Task: estimate the r2SCAN+D3(BJ) result for 1T-zirconium ditelluride in P$\bar{3}$m1 (+3% uniaxial strain along [11-20], other dimensions held).
Answer: lowest Γ-point phonon frequency excluding acoustic modes (imaginary reported as negative) 103.1 cm-1

Task: estimate the DFT-PBEsol result for Cu1 Hf1 Ni1 in I4mm.
Answer: B$_0$ 165 GPa

Task: estimate the DFT-PBEsol result for Ir1 Mg1 Sc2 in Fm$\bar{3}$m.
Answer: electron-phonon coupling strength λ 0.463 and average distance an electron travels between collisions at 300 K 3.297 nm

Task: estimate the PBEsol+D3 result for AgInSe$_2$ (silver indium selenide) in R3m (remark: doubtful: it includes the strain energy of another functional's geometry).
Answer: ΔE (vs. I$\bar{4}$2d phase) 74.62 meV atom⁻¹

Q: What does DD-RSH-CAM give for AlGaS2Se in Cm?
A: The calculated bandgap is 2.59 eV.

Task: estimate the hybrid DFT (HSE06) result for Ba1 Ca1 N4 in C2 (-3% biaxial strain in the (001) plane, other dimensions held) (remark: doubtful: the k-mesh, or the interpolation on it, may be too coarse).
Answer: lowest Γ-point phonon frequency excluding acoustic modes (imaginary reported as negative) 134.7 cm-1

Q: What does AM05 give for As1 Lu1 O6 Sr2 in C2/m (remark: doubtful)?
A: The CBM effective mass is 0.50 m_0.

Q: What does DFT (LDA) give for B4P3N in Imm2 (+1% biaxial strain in the (010) plane)?
A: The strain energy per atom is 5.122 meV atom⁻¹ and the half-trace of the in-plane stress tensor (compression negative) is 5.889 GPa.

Task: estimate the PET-OMAD-S (machine-learned potential) result for Ag$_2$Te (silver telluride) in P2$_1$2$_1$2$_1$.
Answer: atomic volume 22.1 Å³ per atom
When Ag2Te (P21/c) is measured, the volume is 22.61 Å³/atom (diffraction).

Q: What does MACE-MPA-0 (machine-learned potential) give for cubic GeTe in Fm-3m?
A: The ω$_{max}$(Γ) of the simulation cell is 86.77 cm-1.

Task: estimate the DFT-PBEsol result for As2 Ca1 Cu2 in P$\bar{3}$m1 (on the lattice of CaMn2As2).
Answer: lowest Γ-point phonon frequency excluding acoustic modes (imaginary reported as negative) 87.05 cm-1

Task: estimate the hybrid DFT (HSE06) result for Au1 Cu2 In2 Pd1 Zr2 in P$\bar{4}$m2 (on the lattice of Zr2PdNiCu2In2).
Answer: N(E) within ~0.2 eV of E$_F$ 0.174 states/eV per atom

Q: What does DFT-PBEsol give for Si2CSn in Fmm2 (+3% biaxial strain in the (010) plane)?
A: The strain energy per atom is 20.11 meV atom⁻¹ and the half-trace of the in-plane stress tensor (compression negative) is 5.668 GPa.

Task: estimate the DFT (r2SCAN) result for Rh6 Sc1 Zr1 in P4/mmm.
Answer: electron-phonon resistivity at 300 K 14.7 micro-ohm cm

Q: What does r2SCAN+rVV10 give for HfMoS3Te in P3m1?
A: The a is 3.445 Å, the unit-cell parameter c is 12.67 Å, the ρ$_{calc}$ is 6.350 g/cm3, the average distance from each atom to its closest neighbor is 2.536 Å, the smallest first-neighbour distance of sulfur is 2.443 Å and the longest S–neighbour distance in the first coordination sphere is 2.546 Å.

Q: What does DFT-PBEsol give for Fe1 Ge1 Os1 Rh1 in F$\bar{4}$3m (remark: without LO-TO splitting)?
A: The highest Γ-point phonon frequency is 230 cm-1.

Q: What does DFT-PBEsol give for Au5 Pb1 in R32?
A: The ρ$_{calc}$ is 17.80 g/cm3, the average distance from each atom to its closest neighbor is 2.883 Å, the a is 5.149 Å, the unit-cell parameter c is 14.53 Å and the mean bond length between the Au site and its 12 nearest neighbours is 2.971 Å.

Task: estimate the HSEsol result for KLiHgF6 in P312 (remark: without LO-TO splitting).
Answer: highest Γ-point phonon frequency 485 cm-1

Task: estimate the LAK result for In2 Pd1 Zn3 Zr2 in P$\bar{4}$m2.
Answer: N(E) within ~0.2 eV of E$_F$ 0.411 states/eV per atom

Q: What does rVV10 give for ZrTaSnS6 in P3m1 (remark: without LO-TO splitting)?
A: The highest Γ-point phonon frequency is 350 cm-1.

Q: What does r2SCAN+SOC give for Rb3Ag3Sb2 in R-3m (on the lattice of Cs3Ag3Sb2)?
A: The calculated bandgap is 1.58 eV.

Task: estimate the hybrid DFT (HSE06) result for AlSbO3 in R3m.
Answer: atomic volume 11.4 Å³ per atom

Task: estimate the hybrid DFT (HSE06) result for Tl$_2$Se (thallium(I) selenide) in P$\bar{3}$m1 (remark: without LO-TO splitting).
Answer: highest Γ-point phonon frequency 109 cm-1

Q: What does MACE-MPA-0 (machine-learned potential) give for Ga1 K1 S4 Si1 in I$\bar{4}$?
A: The B$_0$ is 25 GPa.